Simulation summary

| formula | symmetry | system | theory | remark | result | measured |
|---|---|---|---|---|---|---|
| ordered Mg0.5Zn0.5O | P3m1 | - | DFT (PBEsol) | - | length of lattice vector a 3.265 Å; cell length c 5.124 Å; mass per unit volume 4.271 g/cc; mean nearest-neighbor separation 1.972 Å; smallest first-neighbour distance of zinc 1.979 Å; maximum first-shell Zn–neighbour separation r_max 1.980 Å | - |
| zinc-blende boron monophosphide | - | -1% strain applied along the [111] axis | DFT (PBEsol) | - | computed Eg (direct) 3.263 eV | BP (F-43m): smallest direct gap 4.25 eV (film, photo- and electroreflectance) |
| ordered Cs0.25Na0.75I | Pm-3m | - | DFT-LDA | doubtful | harmonic average of the effective mass of holes over crystal directions 0.681 m₀ | - |
| ordered AlP0.5Sb0.5 | R3m | - | DFT (PBEsol) | - | elastic stiffness constant C33 132.2 GPa; elastic stiffness constant C44 29.73 GPa; isotropic Poisson ratio (VRH) 0.276; Vickers hardness HV from an empirical formula 5.239 GPa; polycrystalline P-wave velocity 5.670 km/s; polycrystalline transverse sound velocity 3.157 km/s | - |
| AlB2-type titanium diboride | P6/mmm | +2.4% uniaxial deformation along [1-100], cell otherwise fixed | DFT (r2SCAN) | - | DOS near EF (about ±0.2 eV) 0.124 states/eV per atom; directionally averaged bare plasma frequency 3.541 eV; (ρλ)_avg over directions 24.39 10⁻¹⁶ Ω m²; strain-induced change in total energy 9.916 meV atom⁻¹; uniaxial stress (tension positive) 15.19 GPa | - |
| copper thiogallate (CuGaS2) | R-3m | - | DFT (r2SCAN) | - | average electron effective mass 0.31 m₀ | CuGaS2 (I-42d): electron mass 0.13 m_e (phase-shift-difference) |
| ordered Mg0.5Cd0.5Te | P3m1 | - | DFT (PBEsol) | - | B0 39 GPa | - |
| rosiaite-type lead metaantimonate | - | - | DFT (PBEsol) | - | B0 102 GPa | - |
| Pd3Ru | Pm-3m | - | PET-OMAD-S (machine-learned potential) | - | ΔEf 0.22 eV per atom | - |
| zincite (zinc monoxide) | - | (0001) plane strained biaxially by +3.6%, remaining dimensions unchanged | PET-MAD-S 1.6 (machine-learned potential) | - | strain-induced change in total energy 30.08 meV atom⁻¹; mean biaxial stress (tension positive) 10.57 GPa | - |
| Al4PAs3 | I-42m | - | GFN1-xTB (tight binding) | without LO-TO splitting | highest optical phonon frequency at Γ 396 1/cm | - |
| ordered Na0.5Li2.5Sb | P3m1 | - | DFT (PBEsol) | - | B0 27 GPa | - |